Simulation summary

| Compound | Space group | System | experimental value | Method | V/N [Å^3/atom] |
|---|---|---|---|---|---|
| ordered PdTe<sub>1.5</sub>S<sub>0.5</sub> | P6<sub>3</sub>/mmc | - | - | r2SCAN+rVV10 | 23 |
| Ag<sub>2</sub>Ba<sub>2</sub>O<sub>5</sub> | Pbam | - | - | r2SCAN meta-GGA | 16 |
| HfTi<sub>2</sub> | P6/mmm | - | - | r2SCAN meta-GGA | 19 |
| Bi<sub>2</sub>Se<sub>4</sub>Sr | Pnma | - | - | r2SCAN+rVV10 | 30 |
| Li2Mo3S4 | P-1 | - | - | r2SCAN meta-GGA | 17 |
| Hf<sub>4</sub>N<sub>3</sub>PbSn | R3m | - | - | r2SCAN meta-GGA | 17 |
| scheelite-type HfSiO4 | I41/a | - | HfSiO4 (I41/amd): volume = 10.73 Å³/atom (diffraction) | r2SCAN0 | 10 |
| NaO<sub>32</sub>W<sub>12</sub>Y<sub>5</sub> | P2/m | - | - | r2SCAN meta-GGA | 13 |
| Li<sub>2</sub>N<sub>3</sub>ScSi | C2/m | treated as non-magnetic | - | r2SCAN meta-GGA | 10 |
| O<sub>3</sub>W | P2<sub>1</sub>/c | - | O3W (P4/nmm): volume = 13.83 Å³/atom (diffraction) | r2SCAN+U+rVV10 | 13 |
| SrSnAs2 | R-3m | - | - | r2SCAN+rVV10 | 26 |
| CuNa<sub>2</sub>P | Cmcm | - | volume = 20.05 Å³/atom (diffraction) | r2SCAN meta-GGA | 19 |
| O<sub>6</sub>Ti<sub>3</sub>Y | C2/m | treated as non-magnetic | - | r2SCAN meta-GGA | 12 |
| Al<sub>3</sub>FeNbSc | P-3m1 | - | - | r2SCAN meta-GGA | 16 |
| Na2Hg3In | P-6m2 | - | - | r2SCAN+rVV10 | 24 |
| B2 OsSi | - | - | OsSi (P213): volume = 13.22 Å³/atom (diffraction) | r2SCAN+rVV10 | 13 |
| GdO<sub>16</sub>WZr<sub>6</sub> | I422 | - | - | HSEsol | 11 |
| Bi<sub>9</sub>Lu<sub>6</sub>PbTe<sub>24</sub> | R3m | - | - | r2SCAN+rVV10 | 34 |
| InNNi<sub>3</sub> | P6<sub>3</sub>/mmc | - | - | r2SCAN meta-GGA | 12 |
| CsSmMgSe3 | Cmcm | - | - | r2SCAN meta-GGA | 33 |
| B<sub>3</sub>C<sub>3</sub>LiMg | P6<sub>3</sub>22 | - | - | r2SCAN+rVV10 | 9 |
| Rh<sub>2</sub>SrTh | Pmmn | - | - | r2SCAN meta-GGA | 25 |
| Mg<sub>2</sub>S<sub>2</sub>SeZn | Cmc2<sub>1</sub> | - | - | HSE06 hybrid DFT | 23 |
| Ag<sub>2</sub>As<sub>3</sub>Sr<sub>3</sub> | Immm | - | - | r2SCAN meta-GGA | 27 |